Simulation summary

body-centered tetragonal ZnO by GW (G0W0 from PBE) → calculated band gap 1.87 eV; vs experiment: ZnO (phase not stated): band gap = 3.4 eV (bulk, experimental value)
TaIrAl₂ [I4̄m2], in the TaNiAl₂ lattice by GGA-PBEsol → mean distance to the nearest neighbour 2.668 Å, mean distance from the Ir site to its 12 nearest neighbours 2.731 Å
Ga₃PSb₂ [Imm2], in the Ga₃AsSb₂ lattice by GGA-PBE → lowest optical phonon at the zone centre (negative if imaginary) 57.93 cm⁻¹
Na₂Hf₂O₅ [P4/mmm] by AM05 (remark: doubtful: it includes the strain energy of another functional's geometry) → formation energy -2.71 eV/atom
MgIr2O4 [Fd-3m] by MACE-MPA-0 (machine-learned potential) → bulk modulus 137 GPa
2H-GaAs by RPBE+D3 (remark: without LO-TO splitting) → highest zone-center phonon frequency 263 cm-1; vs experiment: GaAs (P63mc): highest zone-centre phonon = 267 cm⁻¹ (nanostructure, Raman scattering at room temperature)
C [R3̄m], [112̄0] axis strained uniaxially by -0.5% by rVV10 → volume 9.0 Å³/atom; vs experiment: unstrained C (Fd-3m): volume = 5.67 Å³/atom (323 K, diffraction)
C14 Laves phase TiFe2 [P63/mmc], -4.5% biaxial strain in the (0001) plane, other dimensions held by LAK (remark: doubtful) → net magnetic moment 1.06 μB/atom
cubic BaPbO₃ by AM05 (remark: doubtful) → density of states within about 0.2 eV of the Fermi level 0.164 states/eV per atom
YAs [Fm3̄m], in the LaAs lattice by GGA-PBEsol → mean distance to the nearest neighbour 3.055 Å, mean distance from the Y site to its 6 nearest neighbours 3.055 Å
Cu₆SeS₅ [P3m1], 3 GPa by r2SCAN+SOC → density of states within about 0.4 eV of the Fermi level 0.311 states/eV per atom
Bi₂O₃ [Fd3̄m] by r2SCAN+D4 → hole mass (harmonic mean over directions) 2.860 m_e
TiSeTe, sheet by HSE → electron affinity 5.06 eV
GeSi2N4 [I-42d] by r²SCAN → calculated smallest direct gap 4.049 eV
ScLi₂ [I4/mmm], in the ScAg₂ lattice by PW91 (remark: without LO-TO splitting) → highest zone-center phonon frequency 399 cm-1
HgTe [F4̄3m] by DFT-LDA → longitudinal speed of sound in a polycrystal 2.868 km/s, transverse speed of sound in a polycrystal 1.358 km/s, elastic Debye temperature 140.5 K; vs experiment: longitudinal speed of sound = 2.76 km/s (298 K), Debye temperature = 147.5 K (calorimetric, limit T to 0 K)
NbReS₄, 2D sheet by GGA-PBE → electron affinity 4.51 eV
BiRuO₃ [R3c], -1% equibiaxial strain in (112̄0) by GGA-PBEsol → lattice constant c 12.29 Å, density 10.19 g/cm³, mean distance to the nearest neighbour 2.090 Å, shortest distance from Bi to its first shell of neighbours 2.345 Å, longest distance from Bi to its first shell of neighbours 2.453 Å, strain normal to the (11-20) plane 1.104 %
anatase-type ZrO₂, -1% equibiaxial strain in (001) by GW (G0W0 from PBE) → calculated band gap 5.80 eV; vs experiment: ZrO2 (phase not stated): band gap = 5.8 eV (gate oxide)
Cu₃PSe₄ [Pmn2₁], +1% equibiaxial strain in (100) by r²SCAN → lattice constant a 7.614 Å, lattice constant b 6.734 Å, lattice constant c 6.439 Å, density 5.407 g/cm³, mean distance to the nearest neighbour 2.323 Å, shortest distance from Se to its first shell of neighbours 2.266 Å; vs experiment: Cu3PSe4 (Pmn21): a = 7.697, b = 6.661, c = 6.381 Å (diffraction, on the paper's own axes)
HfTiGe₂ [Cmmm], [010] axis strained uniaxially by -1.5% by r2SCAN+rVV10 → density of states within about 0.2 eV of the Fermi level 0.427 states/eV per atom
NbWCo₆ [P6̄m2], biaxially strained by +2.4% in the (0001) plane, cell otherwise fixed by r2SCAN+rVV10 → calculated band gap 0.00 eV
TiCrN₂ [R3̄m] by GGA-PBEsol → net magnetic moment 0.51 μB/atom
PbZnS2 [Cm] by GGA-PBEsol → lattice constant a 12.87 Å, lattice constant b 3.744 Å, lattice constant c 4.003 Å, density 5.810 g/cm³, mean distance to the nearest neighbour 2.406 Å, β of the conventional cell 93.54 °
rutile TiO2 [P42/mnm] by GFN1-xTB (tight binding) → volume 9.3 Å³/atom; vs experiment: volume = 10.38 Å³/atom (diffraction)
TaNbV₂O₁₀ [Pm], -1.2% equibiaxial strain in (100) by r²SCAN → volume 12.9 Å³/atom
SiZr₃O₈ [Pmm2] by GGA-PBE → volume 11.2 Å³/atom
CaCuSe₂ [P4/mmm] by MACE-MPA-0 (machine-learned potential) → elastic constant C11 104.7 GPa, elastic constant C12 55.50 GPa, elastic constant C13 16.52 GPa, elastic constant C33 66.24 GPa, elastic constant C44 7.54 GPa
Ga₄N₃P [P3m1], -3% equibiaxial strain in (101̄0) by PET-OMat-S (machine-learned potential) → energy relative to the unstrained cell 20.91 meV/atom, mean in-plane stress, positive in tension -8.461 GPa
O3-type NaCrS₂ by DFT-LDA (remark: without LO-TO splitting) → highest zone-center phonon frequency 324 cm-1
MnS₂ [Pnnm] by rev-vdW-DF2 (remark: not the ground state; doubtful) → density of states within about 0.2 eV of the Fermi level 0.347 states/eV per atom, spin polarisation near the Fermi level -45.07 %
Sc₂BiAlO₆ [R3] by MACE-MPA-0+D3(BJ) (machine-learned potential) → shear modulus (Hill average) 75.45 GPa, Young's modulus (Hill average) 194.2 GPa, elastic constant C11 290.9 GPa, elastic constant C12 141.9 GPa, elastic constant C13 88.49 GPa, elastic constant C33 195.8 GPa